Simulation summary

Crystal, Space group, System, Functional, Atomic volume [Å³ per atom], expt.
CdMgSSe, No. 156, +0.5% (112̄0) biaxial strain, DFT (LDA), 25, -
Al₄P₂AsSb, No. 160, -, DFT (r2SCAN), 23, -
Cd₃Zn₃S₅Se, No. 25, -, DFT (PBEsol), 18, -
InGa₅N₆, No. 8, -, DFT (r2SCAN), 12, -
BaSrHfSnO₆, No. 216, -, DFT (PBEsol), 14, -
Sn₅Zn₃O₈, No. 99, -, rev-vdW-DF2, 17, -
ordered W₀.₅Mo₀.₅Se₂, No. 6, -, DFT (LDA), 20, -
In2ClI, Amm2, +1.5% uniaxial strain along [010], DFT (LDA), 31, -
GaAl₂PAs₂, No. 156, -1% (0001) biaxial strain, GFN1-xTB (tight binding), 22, -
platinum monogermanide (PtGe), No. 194, -, MACE-MPA-0 (machine-learned potential), 18, PtGe (Pnma): volume 16.14 Å³/atom (diffraction)
ScTaInC, P63mc, +0.8% biaxial strain in the (0001) plane, PET-OMAD-S (machine-learned potential), 16, -
w-boron arsenide, -, +2% (0001) biaxial strain, GFN1-xTB (tight binding), 14, unstrained BAs (F-43m): volume 13.63 Å³/atom (diffraction)
TaNbSe₂Te₂, No. 156, -, PBE+D3(BJ), 24, -
Ga2Al2P3As, Pm, +1.2% biaxial strain in the (100) plane, PET-OMAD-S (machine-learned potential), 21, -
KScRu₂O₆, No. 121, -, WC, 11, -
ordered Sn₀.₃Ge₀.₃Si₀.₄, No. 44, uniaxial [010] strain of +0.75%, DFT (PBE), 26, -
high quartz (silica), -, uniaxial [112̄0] strain of -1%, DFT (PBEsol), 14, unstrained SiO2 (P6222): volume 13.23 Å³/atom (diffraction)
Sn₂GeTe₃, No. 164, uniaxial [11̄00] strain of +1.2%, PET-OMAD-S (machine-learned potential), 29, -
In₄Ga₃PAs₆, No. 160, -, PET-OMat-S (machine-learned potential), 27, -
ordered SnS₀.₂Te₀.₈, No. 139, -, DFT (PBE), 31, -
In3PBi2, P3m1, -, DFT (r2SCAN), 34, -
Zr3Mo3C2N4, P3m1, -, PET-MAD-S 1.6 (machine-learned potential), 12, -
CsAuCuCl3, Ama2, +0.8% uniaxial strain along [100], PET-MAD-S 1.6 (machine-learned potential), 29, -
TaNbNi₂Al₄, No. 8, +0.75% (001) biaxial strain, DFT (PBEsol), 14, -